At the r2SCAN level, Co2GeSi (space group P2_1) (uniaxial [001] strain of +1.2%) (remark: without LO-TO splitting) shows a maximum zone-center phonon frequency (no LO-TO splitting) of 420 cm-1.

At the PBEsol level, Na2SiO3 (space group Cmc2_1) shows a lowest zone-center optical phonon frequency (negative if imaginary) of 135.3 cm-1, a direction-averaged optical dielectric constant of 2.454 and a n∞ (orientational average) of 1.567. Measurements on it find a refractive index of 1.52 (orthorhombic, single listed value).

According to PET-OMat-S (machine-learned potential), Ruddlesden–Popper Li2SrNb2O7 (space group I4/mmm) ((001)-plane biaxial strain: +1%) has a cell volume per atom of 12.4 Å^3/atom. Experiment gives unstrained Li2SrNb2O7 (I4/mmm) a volume of 11.76 Å³/atom (diffraction).

At the rev-vdW-DF2 level, WMoSe2Te2 (space group Cm) shows an effective mass of electrons of 0.51 mₑ.

At the vdW-DF level, GaAl2P2Sb (space group Imm2) shows a cell volume per atom of 24.7 Å^3/atom.

According to Stillinger-Weber (force field), HgZnSSe (space group R3m) (+3% biaxial strain parallel to (0001), zero out-of-plane strain) has an elastic strain energy of 21.50 meV per atom and a mean in-plane normal stress in the tension-positive convention of 4.552 GPa.

At the vdW-DF-cx level, CuGaF4 (space group R-3m) shows a formation enthalpy of -1.95 eV per atom.

According to PBEsol, Ga5AlN6 (space group P3m1) (uniaxial [11-20] strain of +1%) has a calculated minimum direct band gap of 2.083 eV.

At the PBE level, Ti3Co3GeSi2 (space group P-62m) ((0001)-plane biaxial strain: +1.6%) shows an out-of-plane strain normal to (0001) of -1.553 %.

At the vdW-DF-cx level, cubic perovskite PbZrO3 shows a cell volume per atom of 14.4 Å^3/atom. In the lab, PbZrO3 (Pbam) shows a volume of 14.27 Å³/atom (100 K, diffraction).

At the r2SCAN level, Ge3N4 (space group P31c) (-0.8% biaxial strain in the (0001) plane) shows an elastic strain energy of 1.886 meV per atom and a mean in-plane normal stress in the tension-positive convention of -3.059 GPa.

According to vdW-DF, BN (space group P-6m2) ((0001)-plane biaxial strain: +3%) has an elastic strain energy of 49.21 meV per atom and a mean in-plane normal stress in the tension-positive convention of 25.76 GPa.

At the MACE-MPA-0 (machine-learned potential) level, Y5Al3O12 (space group P-1) shows a cell volume per atom of 11.6 Å^3/atom.

At the GFN1-xTB (tight binding) level, Si3CGe2 (space group Imm2) shows a cell volume per atom of 18.2 Å^3/atom.

According to PBEsol, CoPd (space group R-3m) ((10-10)-plane biaxial strain: -0.75%) has a cell volume per atom of 12.7 Å^3/atom.

According to PBEsol, tetragonal HfO2 has a cell volume per atom of 10.9 Å^3/atom. As measured, HfO2 (P21/c) has a volume of 11.53 Å³/atom (diffraction).

At the PBEsol level, B2 FeRh (-4.5% biaxial strain parallel to (001), zero out-of-plane strain) shows a lowest zone-center optical phonon frequency (negative if imaginary) of 237.8 cm-1.

According to LDA, AgH4YO4 (space group P2/m) has a calculated electronic band gap of 1.33 eV.

At the PBEsol level, GaAlPAs (space group Pmm2) (-2.4% axial strain along [010] at fixed cross-section) shows an effective mass of electrons of 0.32 mₑ.

According to PBE, Ga2AlPAs2 (space group Cm) ((001)-plane biaxial strain: -1%) has an effective mass of electrons of 0.36 mₑ.

According to PBE, InBP2 (space group R3m) has a cell volume per atom of 18.5 Å^3/atom.

At the PBEsol level, WC-type NbN (space group P-6m2) shows a theoretical density of 8.342 g/cc, an avg. NN distance rNN of 2.215 Å, a lattice constant a of 2.934 Å, a lattice parameter c of 2.855 Å and a mean Nb-site bond distance (CN = 6) of 2.215 Å. In experiments on it, a = 2.94, c = 2.79 Å (diffraction). In experiments on NbN (B1 (NaCl), Fm-3m), the density is 8.43 g/cm³.

According to r2SCAN, wurtzite InP (space group P63mc) (-1% uniaxial strain along [0001]) has a lattice constant a of 4.178 Å, a lattice parameter c of 6.776 Å, a theoretical density of 4.726 g/cc, an avg. NN distance rNN of 2.552 Å, a shortest In–neighbor distance in the first coordination shell of 2.552 Å and a distance from In to its farthest first-shell neighbor of 2.553 Å. Measurements on InP (P63mc) find a = 4.142, c = 6.801 Å (nanostructure, X-ray diffraction). Measurements on unstrained InP (F-43m) find a density of 4.787 g/cm³ (300 K).

According to PBE, In2AlGaO6 (space group R3) (-1% biaxial strain in the (0001) plane) (remark: doubtful) has a reciprocal of the direction-averaged inverse hole effective mass of 1.624 mₑ.